Calculated properties

Ca2FeO3Br [#129] by HSE06+D3(BJ) (remark: not the ground state; doubtful: it includes the strain energy of another functional's geometry) => formation energy -2.53 eV per atom
coesite (SiO2) [C2/c] by r2SCAN+rVV10 (remark: doubtful: it includes the strain energy of another functional's geometry) => formation energy -3.05 eV per atom [experimental value: formation enthalpy = -907.6 kJ/mol (coesite, 298 K)]
InGaB2As3Sb [#1] by OFR2 (remark: doubtful: it includes the strain energy of another functional's geometry) => formation energy 0.07 eV per atom
Sr6CuAg5Zn6 [#189] by HSE06 (remark: doubtful: it includes the strain energy of another functional's geometry) => formation energy -0.15 eV per atom
Mn3Fe2Co6Ge [Imm2] by r2SCAN => formation energy -0.23 eV per atom
RbLaTl2Br6 [R3] by HSE06 => formation energy -1.71 eV per atom
V6CuP [#143] by r2SCAN => formation energy -0.32 eV per atom
Mg8Ga2SnPb [#139] by r2SCAN+D3(BJ) => formation energy -0.15 eV per atom
Ti3CuZn2 [#123] by r2SCAN+D3(BJ) => formation energy -0.17 eV per atom
Y4ScSb5 [#87] by PBEsol => formation energy -1.15 eV per atom
Sr2Ag2In [#15] by PET-MAD-S 1.6 (machine-learned potential) => formation energy -0.40 eV per atom
Bi6TeO12 [R-3] by MS-PBEl (remark: doubtful: it includes the strain energy of another functional's geometry) => formation energy -1.06 eV per atom
Na4CdAs2 [R-3m] by r2SCAN => formation energy -0.52 eV per atom
ordered MgSe0.5Te0.5 [#166] by PBEsol => formation energy -1.02 eV per atom
La2YNi [#62] by LDA (remark: doubtful: it includes the strain energy of another functional's geometry) => formation energy -0.13 eV per atom
CsSnSbBr6 [#149] by PET-OMAD-S (machine-learned potential) => formation energy -1.06 eV per atom
AgInSn3 [C2/m] by HSE06 (remark: doubtful: it includes the strain energy of another functional's geometry) => formation energy 0.12 eV per atom
V10Ge7 [#162] by LDA (remark: doubtful: it includes the strain energy of another functional's geometry) => formation energy -0.38 eV per atom
Ag3AsO4 [R3c] by WC (remark: doubtful: it includes the strain energy of another functional's geometry) => formation energy -0.56 eV per atom [experimental value: Ag3AsO4 (P-43n): formation enthalpy = -0.8214 eV/atom (powder, 298 K, tabulated standard enthalpy)]
SrPt4Ga2 [#136] by r2SCAN-L (remark: doubtful: it includes the strain energy of another functional's geometry) => formation energy -0.76 eV per atom
Sc4GeAs2Se [#10] by SevenNet-0 (machine-learned potential) => formation energy -1.34 eV per atom
BiSbSSeTe [Pm] by PET-OMat-S (machine-learned potential) (remark: doubtful: it includes the strain energy of another functional's geometry) => formation energy -0.25 eV per atom
Nb2Sn3Pb [#43] by r2SCAN => formation energy -0.06 eV per atom
PtTa2S4Se2 [C2/m] by optB86b-vdW (remark: doubtful: it includes the strain energy of another functional's geometry) => formation energy -0.91 eV per atom
ordered Mg2Si0.25Sn0.75 [#221] by PBEsol => formation energy -0.19 eV per atom
Ni7LiCu4 [Pmm2] by r2SCAN => formation energy 0.03 eV per atom
CrIr5 [#189] by HSE06 (remark: doubtful: it includes the strain energy of another functional's geometry) => formation energy 0.11 eV per atom
CaAg3In [#107] by HSE06 (remark: doubtful: it includes the strain energy of another functional's geometry) => formation energy -0.16 eV per atom
Co3Ni2Si10 [#139] by LDA (remark: doubtful: it includes the strain energy of another functional's geometry) => formation energy -0.59 eV per atom
Zr4Zn6AlSn5 [#69] by LDA (remark: doubtful: it includes the strain energy of another functional's geometry) => formation energy -0.29 eV per atom
InGaSb2 [Pmc21] by LDA (remark: doubtful: it includes the strain energy of another functional's geometry) => formation energy -0.08 eV per atom
Y2PtTe [#160] by HSE06 (remark: doubtful: it includes the strain energy of another functional's geometry) => formation energy -1.46 eV per atom